DFT results

We ran hybrid DFT (HSE06) on orthorhombic Na₂Li₂ZnTeO₆ (Fddd) and found that its calculated smallest direct band-gap energy Eg,dir is 3.89 eV, its density is 4.60 g/cm3 and its formation energy with respect to competing phases is 35 meV/atom.
We ran r2SCAN+rVV10 on orthorhombic AgGaTeSe (I2₁2₁2₁) and found that its calculated smallest direct band-gap energy Eg,dir is 0.81 eV.
We ran PBE0 on LiBeVO4 (I-4) and found that its calculated smallest direct band-gap energy Eg,dir is 6.27 eV, its density is 2.81 g/cm3 and its formation energy with respect to competing phases is 27 meV/atom.
In the lab, Mg2GeO4 (Pnma) shows a density of 4.029 g/cm³ (olivine, single crystal, 298 K). In the lab, Mg2GeO4 (spinel, Fd-3m) shows an optical gap of 5.1 eV (film, spectroscopic ellipsometry). When orthorhombic Mg₂GeO₄ (Pnma) is calculated with hybrid DFT (HSE06), the calculated smallest direct band-gap energy Eg,dir is 5.50 eV, the density is 4.03 g/cm3 and the formation energy with respect to competing phases is 12 meV/atom.
When rhombohedral CoAlGe₂Te₆ (R3) is calculated with hybrid DFT (HSE06), the calculated smallest direct band-gap energy Eg,dir is 1.61 eV.
We ran hybrid DFT (HSE06) on monoclinic SrCaInTaO₆ (Pc) and found that its calculated smallest direct band-gap energy Eg,dir is 5.92 eV and its calculated band gap including spin-orbit coupling is 5.66 eV.
When orthorhombic Sr₂CO₄ (Pnma) is calculated with hybrid DFT (HSE06), the calculated smallest direct band-gap energy Eg,dir is 7.16 eV.
We ran hybrid DFT (HSE06) on Na2Sr2Th3N6 (R-3m) and found that its calculated smallest direct band-gap energy Eg,dir is 2.20 eV and its calculated band gap including spin-orbit coupling is 1.87 eV.
We ran hybrid DFT (HSE06) on orthorhombic In₄Se₅ (Pbcm) and found that its calculated smallest direct band-gap energy Eg,dir is 2.31 eV.
When monoclinic Cd₂Al₆Te₁₁ (C2) is calculated with hybrid DFT (HSE06), the calculated smallest direct band-gap energy Eg,dir is 2.46 eV and the calculated band gap including spin-orbit coupling is 2.17 eV.
When tetragonal LiCuCdGeS₄ (I-4) is calculated with HSE06+D3, the calculated smallest direct band-gap energy Eg,dir is 2.65 eV, the calculated band gap including spin-orbit coupling is 2.64 eV, the density is 4.05 g/cm3 and the formation energy with respect to competing phases is 18 meV/atom.
When orthorhombic Bi₂SiO₄S (Pca2₁) is calculated with hybrid DFT (HSE06), the calculated smallest direct band-gap energy Eg,dir is 3.28 eV, the calculated band gap including spin-orbit coupling is 2.58 eV, the density is 6.59 g/cm3 and the formation energy with respect to competing phases is 88 meV/atom.
When LiAlO2 (R-3m) is measured, the density is 3.41 g/cm³ (α). We ran PBE0 on α-LiAlO2 (R-3m) and found that its calculated smallest direct band-gap energy Eg,dir is 9.33 eV, its density is 3.43 g/cm3 and its formation energy with respect to competing phases is -82 meV/atom.
When BiF5 (I4/m) is calculated with hybrid DFT (HSE06), the calculated smallest direct band-gap energy Eg,dir is 4.40 eV and the calculated band gap including spin-orbit coupling is 4.12 eV.
In experiments on ScNbO4 (P2/c), the optical gap is 4.8 eV (from a fit with excitons, not a Tauc plot, at room temperature, by diffuse reflectance, on a powder). We ran hybrid DFT (HSE06) on ScNbO4 (C2/m) and found that its calculated smallest direct band-gap energy Eg,dir is 5.31 eV.
When orthorhombic ordered Sc₀.₂₅Al₀.₇₅N (Pmn2₁) is calculated with hybrid DFT (HSE06), the calculated smallest direct band-gap energy Eg,dir is 5.05 eV.
We ran hybrid DFT (HSE06) on orthorhombic Cd₃TeSe₂ (Imm2) and found that its calculated smallest direct band-gap energy Eg,dir is 1.30 eV, its calculated band gap including spin-orbit coupling is 1.13 eV, its density is 5.56 g/cm3 and its formation energy with respect to competing phases is 10 meV/atom.
When Nd2SiO5 (C2/c) is calculated with hybrid DFT (HSE06) (remark: 4f levels left out), the calculated smallest direct band-gap energy Eg,dir is 6.27 eV.
When orthorhombic LaCuMgS₃ (Cmcm) is calculated with hybrid DFT (HSE06), the calculated smallest direct band-gap energy Eg,dir is 2.26 eV.
We ran hybrid DFT (HSE06) on InNb4Te4Se4 (R3m) and found that its calculated smallest direct band-gap energy Eg,dir is 1.07 eV.
When monoclinic CaMgW₂O₈ (P2₁/c) is calculated with hybrid DFT (HSE06), the calculated smallest direct band-gap energy Eg,dir is 6.65 eV, the density is 5.05 g/cm3 and the formation energy with respect to competing phases is 36 meV/atom.
We ran hybrid DFT (HSE06) on triclinic ordered As₄Se₀.₅S₂.₅ (P1) and found that its calculated smallest direct band-gap energy Eg,dir is 2.84 eV.
We ran hybrid DFT (HSE06) on ZnAlON (Pca21) and found that its calculated smallest direct band-gap energy Eg,dir is 3.67 eV.
When triclinic V₂Si₄O₁₃ (P1) is calculated with hybrid DFT (HSE06), the calculated smallest direct band-gap energy Eg,dir is 4.98 eV.